According to r²SCAN, monoclinic MoAs2 (C2/m, #12) has a lattice parameter a of 9.073 Å, a b lattice parameter of 3.327 Å, a c of 7.744 Å, a calculated density of 8.014 g cm⁻³, a ⟨d_NN⟩ of 2.545 Å and a β angle of the conventional unit cell of 119.4 °. Experimentally, it has a = 9.064, b = 3.295, c = 7.715 Å (on the paper's own axes).
According to r²SCAN, Br substituting for Te (site 2 of 4) in Sb2SeTe2 (P1) (1 in 12) (remark: doubtful: it includes the strain energy of another functional's geometry) has a substitutional energy of -0.30 eV.
According to PBE, a (001)-oriented pseudobrookite Fe2TiO5 surface (15.2-Å-thick slab) (remark: not the ground state) has a ⟨d_NN⟩ of 1.905 Å, a slab thickness d between the centres of the outermost atoms of 13.73 Å and a shortest interatomic distance of 1.792 Å.
According to PBE0@PBE, a (0001)-oriented trigonal CaMg2Bi2 surface (P-3m1, #164) (22.8-Å-thick slab) has an electron affinity χ of 2.57 eV.